In experiments on MgCu2SnSe4 (I-42m), a = 5.721, c = 11.435 Å (tetragonal).
Task: estimate the r2SCAN meta-GGA result for MgCu2SnSe4 (space group #121).
Answer: unit-cell parameter a 5.799 Å and c 11.42 Å

Task: estimate the r2SCAN meta-GGA result for ScZrRuCo (space group #216).
Answer: unit-cell parameter a 6.372 Å, theoretical density 7.602 g/cm3, average nearest-neighbor distance 2.759 Å and minimum interatomic distance 2.759 Å

Measurements on CdTe (F-43m) find a = 6.481 Å (cubic).
Task: estimate the r2SCAN meta-GGA result for cubic CdTe.
Answer: unit-cell parameter a 6.558 Å

Q: What does r2SCAN meta-GGA give for a Hf-for-Sc substitution in ScGaAlN3 (space group #156) (1 in every 4 substituted)?
A: The unit-cell parameter a is 3.021 Å, the c is 7.395 Å, the mean distance between the dopant and its 6 nearest neighbours is 2.192 Å and the ΔV_atom/V_atom is 0.318 %.

Experiment gives SrSnO3 (orthorhombic, Pnma) a density of 6.56 g/cm³ (powder, X-ray density).
Q: What does DFT (PBEsol) give for SrSnO3 (space group #167)?
A: The unit-cell parameter a is 5.763 Å, the c is 13.87 Å, the theoretical density is 6.351 g/cm3, the average nearest-neighbor distance is 2.149 Å and the Sr–neighbour distance averaged over the 3 closest atoms is 2.496 Å.

Q: What does r2SCAN meta-GGA give for a Cd-for-Si substitution in epsilon-FeSi-type NiSi (1 in every 16 substituted)?
A: The unit-cell parameter a is 4.493 Å, the mean distance between the dopant and its 7 nearest neighbours is 2.574 Å and the ΔV_atom/V_atom is 1.902 %.

Task: estimate the r2SCAN meta-GGA result for I substituting for Se in Ba2AuSe (space group Cmcm) (1 in 8).
Answer: unit-cell parameter a 4.570 Å, unit-cell edge length b 25.80 Å, c 4.867 Å, mean distance between the dopant and its 6 nearest neighbours 3.513 Å and ΔV_atom/V_atom 0.642 %

When BaTiO3 (Amm2) is measured, a = 3.99, b = 5.669, c = 5.682 Å (diffraction, on the paper's own axes).
Q: What does r2SCAN meta-GGA give for orthorhombic BaTiO3?
A: The unit-cell parameter a is 3.963 Å, the unit-cell edge length b is 5.716 Å and the c is 5.748 Å.